Computed values

| Crystal | Space group | System | Functional | Calculated band gap [eV] | lab value |
|---|---|---|---|---|---|
| SiGe<sub>4</sub> | R3m, rhombohedral | - | OFR2 | 0.52 | Ge0.8Si0.2 (alloy, Fd-3m): band gap = 0.86 eV (single crystal) |
| B5P2AsBi2 | C2 | at 20 GPa | PBEsol+D3(BJ) | 0.76 | - |
| MgCd<sub>2</sub>Be<sub>2</sub>Te<sub>5</sub> | I-4m2, tetragonal | - | DFT-HSE06 | 2.46 | - |
| Ta2W3Mn | R-3m | on the lattice of Ta2V3Mn | DFT-HSE06 | 0.00 | - |
| Cu2GaBS4 | I-42m | - | N12-SX | 1.92 | - |
| MgH2 | Fm-3m | - | DFT-HSE06 | 0.00 | - |
| GeSi<sub>3</sub>O<sub>8</sub> | Pmmm, orthorhombic | - | DFT-HSE06 | 6.22 | - |
| LaYO<sub>2</sub>BrI | Imm2, orthorhombic | - | LDA (VWN) | 3.41 | - |
| HfMoSe₃Te | No. 156 | fixed TiMoSe₃Te cell | DFT-HSE06 | 0.00 | - |
| gallium monoxide | Imm2, orthorhombic | -1% uniaxial strain along [010] | DFT-r2SCAN | 2.11 | - |
| chalcopyrite magnesium silicon arsenide | - | at 1 GPa | DFT-PBEsol | 1.00 | MgSiAs2 (I-42d) at ambient pressure: optical gap = 1.83 eV (at an unstated temperature) |
| AuAg<sub>3</sub>In<sub>2</sub> | Pm, monoclinic | - | DFT-HSE06 | 0.00 | - |
| barium nickelate | Pm-3m, cubic | - | PBEsol+U | 0.00 | - |
| Rb<sub>3</sub>RhH<sub>6</sub> | Fm-3m, cubic | - | r2SCAN+SOC | 3.27 | - |
| RbLiTe | P4/nmm, tetragonal | - | DFT-r2SCAN | 2.88 | - |
| lithium niobite | P6<sub>3</sub>/mmc, hexagonal | +1% uniaxial strain along [11-20] | DFT-HSE06 | 2.28 | - |
| Ba<sub>2</sub>HfS<sub>4</sub> | I4/mmm, tetragonal | -2.25% biaxial strain in the (001) plane | HISS+SOC | 1.93 | - |
| Na<sub>2</sub>ScF<sub>5</sub> | Immm, orthorhombic | at 6 GPa | RS-DDH+SOC | 11.60 | - |
| indium monofluoride | I4/mmm, tetragonal | - | rVV10 | 1.30 | - |
| Sr<sub>2</sub>Ag<sub>2</sub>AsPO<sub>8</sub> | Amm2, orthorhombic | +1% uniaxial strain along [010] | MGGAC | 2.28 | - |
| Li<sub>2</sub>CdGeS<sub>2</sub>Te<sub>2</sub> | Fmm2, orthorhombic | - | DFT-HSE06 | 1.31 | - |
| BaSrTiSe<sub>4</sub> | P2<sub>1</sub>/m, monoclinic | - | GW (G0W0 from r2SCAN) | 3.25 | - |
| beta-hafnium molybdate | - | +1% biaxial strain in the (001) plane | DFT-r2SCAN | 3.31 | - |
| MgPb<sub>3</sub>Sn<sub>2</sub>S<sub>6</sub> | P3m1, trigonal | on the lattice of MgPb3Sn2Se6 | r2SCANh | 1.50 | - |
| ZnSiAsSb | Cc | - | HSEsol+SOC | 1.28 | - |
| TaWN<sub>2</sub> | P-6, hexagonal | - | DFT-HSE06 | 0.00 | - |
| Sc<sub>2</sub>Co | I4/mcm, tetragonal | - | DFT-HSE06 | 0.00 | - |
| C<sub>2</sub>CdN<sub>2</sub>S<sub>2</sub> | P2<sub>1</sub>/c, monoclinic | - | HSE12s | 4.22 | - |
| two-layer pseudowollastonite (calcium metasilicate) | - | -1% biaxial strain in the (001) plane | DFT-HSE06 | 6.49 | - |
| r-boron nitride | - | +2% uniaxial strain along [11-20] | DFT-HSE06 | 5.26 | unstrained BN (3-layer polytype, R3m): optical gap = 5.95 eV (8 K, micro-photoluminescence) |
| vanadium carbide | Cmcm, orthorhombic | - | DFT-HSE06 | 0.00 | VC (NaCl type, Fm-3m): band gap = 0 eV (a metal, no gap) |
| IrCo | Fddd, orthorhombic | - | HISS | 0.00 | - |